{"formula": "Hf2W", "sg": "Cmmm", "xc": "PBEsol", "a-axis lattice constant [angstrom]": 3.305, "b [angstrom]": 14.43, "c-axis length [angstrom]": 4.803, "crystallographic density D_x [g/cc]": 15.69, "mean distance to the closest neighbouring atom [angstrom]": 2.812}
{"formula": "VMn3Al2", "sg": "R-3c", "xc": "PBE", "a-axis lattice constant [angstrom]": 4.633, "c-axis length [angstrom]": 24.81}
{"formula": "Fe2NiO8V3", "sg": "Cm", "xc": "PBE+U", "a-axis lattice constant [angstrom]": 10.52, "b [angstrom]": 6.035, "c-axis length [angstrom]": 6.002, "conventional unit cell angle β [°]": 124.7}
{"formula": "YCu4Al8", "sg": "I4/mmm", "case": "-1.5% biaxial strain in the (001) plane", "xc": "PBEsol", "a-axis lattice constant [angstrom]": 8.600, "c-axis length [angstrom]": 5.138, "crystallographic density D_x [g/cc]": 4.886, "mean distance to the closest neighbouring atom [angstrom]": 2.591, "minimum first-shell distance around Y [angstrom]": 2.980, "distance from yttrium to the furthest atom in its first coordination sphere [angstrom]": 3.301, "expt.": "unstrained YCu4Al8 (CeMn4Al8 type, I4/mmm): a = 8.72, c = 5.16 Å"}
{"formula": "Ge2NiPd2Ru", "sg": "P-6m2", "xc": "PBEsol", "a-axis lattice constant [angstrom]": 4.175, "c-axis length [angstrom]": 5.431, "crystallographic density D_x [g/cc]": 10.49, "mean distance to the closest neighbouring atom [angstrom]": 2.488, "minimum first-shell distance around Ni [angstrom]": 2.410, "distance from nickel to the furthest atom in its first coordination sphere [angstrom]": 2.749}
{"formula": "ordered Ge0.25Si0.75O2", "sg": "C2/m", "case": "+0.75% biaxial strain in the (010) plane", "xc": "PBE", "a-axis lattice constant [angstrom]": 8.644, "b [angstrom]": 5.475, "c-axis length [angstrom]": 4.333, "crystallographic density D_x [g/cc]": 4.614, "mean distance to the closest neighbouring atom [angstrom]": 1.786, "minimum first-shell distance around Ge [angstrom]": 1.871}
{"formula": "HfMn12V3", "sg": "Pmm2", "xc": "PBE", "a-axis lattice constant [angstrom]": 4.152, "b [angstrom]": 10.03, "c-axis length [angstrom]": 4.721}
{"formula": "NbO8TaV2", "sg": "C2/m", "case": "+3% uniaxial strain along [100]", "xc": "PBE", "a-axis lattice constant [angstrom]": 9.726, "b [angstrom]": 6.016, "c-axis length [angstrom]": 4.634, "crystallographic density D_x [g/cc]": 6.171, "mean distance to the closest neighbouring atom [angstrom]": 2.004, "minimum first-shell distance around Nb [angstrom]": 2.010}
{"formula": "Ge7Si6Sn", "sg": "R3m", "case": "-1% uniaxial strain along [0001]", "xc": "PBEsol", "a-axis lattice constant [angstrom]": 3.975, "c-axis length [angstrom]": 67.63, "crystallographic density D_x [g/cc]": 4.283, "mean distance to the closest neighbouring atom [angstrom]": 2.397, "minimum first-shell distance around Ge [angstrom]": 2.364, "distance from germanium to the furthest atom in its first coordination sphere [angstrom]": 2.616}
{"formula": "Pt3TeSSe4", "sg": "Cm", "xc": "r2SCAN+D3(BJ)", "a-axis lattice constant [angstrom]": 12.34, "b [angstrom]": 3.752, "c-axis length [angstrom]": 8.412, "crystallographic density D_x [g/cc]": 9.137, "mean distance to the closest neighbouring atom [angstrom]": 2.492, "conventional unit cell angle β [°]": 98.14}
{"formula": "ordered Hf0.75Zr0.25N", "sg": "C2/m", "case": "+2% uniaxial strain along [001]", "xc": "PBEsol", "a-axis lattice constant [angstrom]": 10.52, "b [angstrom]": 3.172, "c-axis length [angstrom]": 5.631, "crystallographic density D_x [g/cc]": 12.28, "mean distance to the closest neighbouring atom [angstrom]": 2.243, "minimum first-shell distance around Hf [angstrom]": 2.227}
{"formula": "O2P2S", "sg": "I4/mmm", "xc": "PBEsol", "a-axis lattice constant [angstrom]": 3.356, "c-axis length [angstrom]": 10.08, "crystallographic density D_x [g/cc]": 3.685, "mean distance to the closest neighbouring atom [angstrom]": 2.146}
{"formula": "ordered WS1.25Se0.75", "sg": "Pm", "case": "+1% biaxial strain in the (001) plane", "xc": "r2SCAN+D3(BJ)", "a-axis lattice constant [angstrom]": 5.623, "b [angstrom]": 3.249, "c-axis length [angstrom]": 12.67, "crystallographic density D_x [g/cc]": 8.128, "mean distance to the closest neighbouring atom [angstrom]": 2.441, "minimum first-shell distance around Se [angstrom]": 2.528}
{"formula": "AlN4Sc2Y", "sg": "I4/mmm", "xc": "r2SCAN", "a-axis lattice constant [angstrom]": 4.600, "c-axis length [angstrom]": 8.810, "crystallographic density D_x [g/cc]": 4.665, "mean distance to the closest neighbouring atom [angstrom]": 2.145}
{"formula": "AsK4Li2P", "sg": "Amm2", "case": "-3% biaxial strain in the (001) plane", "xc": "PBE", "a-axis lattice constant [angstrom]": 5.759, "b [angstrom]": 9.727, "c-axis length [angstrom]": 8.174, "crystallographic density D_x [g/cc]": 2.003, "mean distance to the closest neighbouring atom [angstrom]": 2.852, "minimum first-shell distance around Li [angstrom]": 2.396}
{"formula": "MgMnSeTe", "sg": "Pm", "case": "+1% uniaxial strain along [001]", "xc": "PBEsol", "a-axis lattice constant [angstrom]": 6.855, "b [angstrom]": 3.940, "c-axis length [angstrom]": 6.942, "crystallographic density D_x [g/cc]": 5.381, "mean distance to the closest neighbouring atom [angstrom]": 2.739, "minimum first-shell distance around Te [angstrom]": 2.810}
{"formula": "ordered ZnS0.625Se0.375", "sg": "P3m1", "case": "+2% biaxial strain in the (0001) plane", "xc": "r2SCAN", "a-axis lattice constant [angstrom]": 3.957, "c-axis length [angstrom]": 25.13, "crystallographic density D_x [g/cc]": 4.484, "mean distance to the closest neighbouring atom [angstrom]": 2.370, "minimum first-shell distance around Zn [angstrom]": 2.334, "distance from zinc to the furthest atom in its first coordination sphere [angstrom]": 2.459}
{"formula": "Co5In6Si3Tm7", "sg": "P-6", "xc": "PBE", "a-axis lattice constant [angstrom]": 11.19, "c-axis length [angstrom]": 3.845}
{"formula": "HfNbO8Zr2", "sg": "R-3m", "xc": "PBEsol", "a-axis lattice constant [angstrom]": 3.555, "c-axis length [angstrom]": 34.80, "crystallographic density D_x [g/cc]": 7.609, "mean distance to the closest neighbouring atom [angstrom]": 2.162, "minimum first-shell distance around Hf [angstrom]": 2.174, "distance from hafnium to the furthest atom in its first coordination sphere [angstrom]": 2.175}
{"formula": "As3Ga3In2N2", "sg": "Imm2", "case": "-0.5% uniaxial strain along [100]", "xc": "PBE", "a-axis lattice constant [angstrom]": 3.861, "b [angstrom]": 3.882, "c-axis length [angstrom]": 26.99, "crystallographic density D_x [g/cc]": 5.678, "mean distance to the closest neighbouring atom [angstrom]": 2.317, "minimum first-shell distance around As [angstrom]": 2.432}
{"formula": "Cd3Se2Te", "sg": "P3m1", "xc": "PBEsol", "a-axis lattice constant [angstrom]": 4.402, "c-axis length [angstrom]": 10.78, "crystallographic density D_x [g/cc]": 5.716, "mean distance to the closest neighbouring atom [angstrom]": 2.663, "minimum first-shell distance around Se [angstrom]": 2.629, "distance from selenium to the furthest atom in its first coordination sphere [angstrom]": 2.669}
{"formula": "N3NaSi2", "sg": "Cmc21", "case": "-2.4% uniaxial strain along [010]", "xc": "PBEsol", "a-axis lattice constant [angstrom]": 9.557, "b [angstrom]": 5.371, "c-axis length [angstrom]": 4.905, "crystallographic density D_x [g/cc]": 3.197, "mean distance to the closest neighbouring atom [angstrom]": 1.821, "minimum first-shell distance around Si [angstrom]": 1.683, "expt.": "N3NaSi2 (Cmc21): a = 9.468, b = 5.502, c = 4.878 Å (293 K, powder X-ray diffraction, on the paper's own axes)"}
{"formula": "Co9ErGe2", "sg": "I41/amd", "xc": "PBE", "a-axis lattice constant [angstrom]": 9.739, "c-axis length [angstrom]": 6.387}
{"formula": "Li2PbNb2O7", "sg": "I4/mmm", "xc": "PBE", "a-axis lattice constant [angstrom]": 3.992, "c-axis length [angstrom]": 18.37, "crystallographic density D_x [g/cc]": 5.887, "mean distance to the closest neighbouring atom [angstrom]": 2.052}
{"formula": "Co4Hf3Ni2Si6", "sg": "F222", "case": "+0.5% biaxial strain in the (001) plane", "xc": "PBEsol", "a-axis lattice constant [angstrom]": 5.257, "b [angstrom]": 9.667, "c-axis length [angstrom]": 15.61, "crystallographic density D_x [g/cc]": 8.849, "mean distance to the closest neighbouring atom [angstrom]": 2.355, "minimum first-shell distance around Si [angstrom]": 2.227}
{"formula": "MnMoN2", "sg": "P-6m2", "case": "+2% biaxial strain in the (11-20) plane", "xc": "PBEsol", "a-axis lattice constant [angstrom]": 2.851, "c-axis length [angstrom]": 10.71, "crystallographic density D_x [g/cc]": 7.999, "mean distance to the closest neighbouring atom [angstrom]": 2.089, "minimum first-shell distance around N [angstrom]": 2.067, "distance from nitrogen to the furthest atom in its first coordination sphere [angstrom]": 2.161}
{"formula": "FeMn2O6", "case": "freestanding sheet", "xc": "PBEsol", "remark": "not the ground state", "a-axis lattice constant [angstrom]": 4.914, "mean distance to the closest neighbouring atom [angstrom]": 1.894, "thickness excluding van der Waals radii [angstrom]": 1.921}
{"formula": "Janus SSeSn", "sg": "P3m1", "case": "P3m1 order with 50% unlike pairs", "xc": "r2SCAN+D3(BJ)", "a-axis lattice constant [angstrom]": 3.743, "c-axis length [angstrom]": 30.41, "crystallographic density D_x [g/cc]": 5.169, "mean distance to the closest neighbouring atom [angstrom]": 2.628}
{"formula": "NiGa2Se4", "sg": "I-42m", "case": "+0.5% biaxial strain in the (001) plane", "xc": "PBE", "a-axis lattice constant [angstrom]": 5.481, "c-axis length [angstrom]": 11.41, "crystallographic density D_x [g/cc]": 4.980, "mean distance to the closest neighbouring atom [angstrom]": 2.401, "minimum first-shell distance around Se [angstrom]": 2.374, "distance from selenium to the furthest atom in its first coordination sphere [angstrom]": 2.468}
{"formula": "ordered Na0.5Li0.5Te", "sg": "P63/mmc", "case": "at 1.5 GPa", "xc": "PBEsol", "a-axis lattice constant [angstrom]": 4.639, "c-axis length [angstrom]": 11.52, "crystallographic density D_x [g/cc]": 4.411, "mean distance to the closest neighbouring atom [angstrom]": 2.916, "mean bond length between the Na site and its 6 nearest neighbours [angstrom]": 3.062}
{"formula": "Fe3GaO6", "sg": "R3", "case": "-1% biaxial strain in the (0001) plane", "xc": "PBE", "a-axis lattice constant [angstrom]": 4.996, "c-axis length [angstrom]": 13.94, "crystallographic density D_x [g/cc]": 5.509, "mean distance to the closest neighbouring atom [angstrom]": 1.929, "minimum first-shell distance around Fe [angstrom]": 1.916, "distance from iron to the furthest atom in its first coordination sphere [angstrom]": 2.159}
{"formula": "O3ZnZr", "sg": "Pm-3m", "case": "at 6 GPa", "xc": "PBEsol", "a-axis lattice constant [angstrom]": 4.029, "crystallographic density D_x [g/cc]": 5.196, "mean distance to the closest neighbouring atom [angstrom]": 2.181, "mean bond length between the Zn site and its 12 nearest neighbours [angstrom]": 2.849}